CaCu₂SSe₃Sn (Cm) by PBE0+SOC -> calculated direct band gap 2.243 eV
BeZn2CdTe4 (P-42m), on the lattice of BeMgZn2Te4 by DFT-HSE06 -> calculated direct band gap 2.274 eV
Al5As4Sb (R3m), on the lattice of Ga5As4Sb by DFT-HSE06 -> calculated direct band gap 1.592 eV
Cu₄Te₄Ti (I4̄2m), at 8 GPa by TASK -> calculated direct band gap 1.424 eV
Mg2SiO4 (P-3m1) by DFT-HSE06 -> calculated direct band gap 6.668 eV; vs experiment: Mg2SiO4 (forsterite, Pnma): optical gap = 7.5 eV (single crystal, onset of absorption, possibly excitonic, band gap may be higher, optical transmission)
germanium selenide (P3m1) by DFT-HSE06 -> calculated direct band gap 1.442 eV; vs experiment: GeSe (orthorhombic layered, Pnma): smallest direct gap = 1.21 eV (300 K, photoreflectance)
silver aluminum selenide (P3m1), -1.5% uniaxial strain along [1-100] by PBE0 -> calculated direct band gap 2.667 eV, ΔE vs. the undeformed cell 1.311 meV per atom, applied uniaxial stress (σ > 0 for tension) -1.337 GPa; vs experiment: unstrained AgAlSe2 (I-42d): band gap = 2.5 eV
4H-zinc sulfide, +2% uniaxial strain along [11-20] by HSE12 -> calculated direct band gap 3.712 eV; vs experiment: unstrained ZnS (4H, P63mc): band gap = 3.85 eV
CdMgO₃Zn (P3m1), at 15 GPa by PBEsol0 -> calculated direct band gap 2.709 eV
Al₂Cd₂Se₅ (P3̄m1) by PBEsol+D3(BJ) -> calculated direct band gap 0.515 eV
AsCs₂Mg₂P (P4mm) by DFT-PBEsol -> calculated direct band gap 1.237 eV
BrCdClO₂Sr₂ (I4mm) by r2SCAN+D3(BJ) -> calculated direct band gap 3.490 eV
Pb₃SSeTe₂Zn (Pm), +1.2% uniaxial strain along [001] by HSE03 -> calculated direct band gap 1.136 eV
ordered Cd₀.₂₅Zn₀.₇₅S (R3m) by DFT-r2SCAN -> calculated direct band gap 2.085 eV; vs experiment: Cd0.25Zn0.75S (alloy, P63mc): band gap = 3.2 eV (film, optical absorption)
CsLiMgO2 (C2/m) by DFT-HSE06 -> calculated direct band gap 5.070 eV
AlAs₃Ga₃P (P3m1), -1% biaxial strain in the (0001) plane by DFT-HSE06 -> calculated direct band gap 1.782 eV, ΔE vs. the undeformed cell 2.577 meV per atom, mean in-plane stress σ_∥ (positive = tensile) -1.883 GPa
NaSbTe₂ (P4mm) by B3LYP (remark: doubtful) -> calculated direct band gap 0.797 eV; vs experiment: NaSbTe2 (alloy, Fm-3m): band gap = 0.47 eV
4H-silicon carbide, -3.6% biaxial strain in the (0001) plane, other dimensions held by DFT-PBEsol -> calculated direct band gap 3.090 eV; vs experiment: unstrained SiC (cubic, F-43m): smallest direct gap = 6.0 eV (300 K)
AgScSe₂ (R3m) by N12-SX -> calculated direct band gap 2.406 eV
AgBr₆Fr₂Lu (Fm3̄m), +1.5% uniaxial strain along [110] by DFT-r2SCAN -> calculated direct band gap 3.992 eV
Al3AsSb2 (Imm2), at 1.5 GPa by PBE0 -> calculated direct band gap 2.445 eV
ordered AlSb₀.₆As₀.₄ (Cm) by DFT-r2SCAN -> calculated direct band gap 1.726 eV
lanthanum yttrium oxide (P3m1), -1.5% biaxial strain in the (0001) plane by DFT-PBEsol -> calculated direct band gap 4.393 eV
I₄InY (C2/m) by DD-RSH-CAM -> calculated direct band gap 2.406 eV
grumiplucite (Bi₂HgS₄) by WC -> calculated direct band gap 1.257 eV; vs experiment: band gap = 1.41 eV (powder, diffuse reflectance)
calcium disulfide (Immm) by PBE0-1/3 -> calculated direct band gap 4.270 eV
B₂H₂O₃Sn (P31m) by DFT (LDA) -> calculated direct band gap 3.905 eV
AsLiSr (P4/nmm), on the lattice of LiSrP by DFT-PBEsol -> calculated direct band gap 0.492 eV
Li2AlGaI8 (C2), +1.5% uniaxial strain along [001], other dimensions held by MVS -> calculated direct band gap 3.744 eV
BaCu2TiS3Se (P1) by rev-vdW-DF2 -> calculated direct band gap 0.891 eV
gamma-cesium lead iodide, +1% biaxial strain in the (001) plane by DD-RSH-CAM -> calculated direct band gap 3.877 eV
MgZnS2 (P3m1), +1.2% biaxial strain in the (0001) plane by DFT-HSE06 -> calculated direct band gap 3.593 eV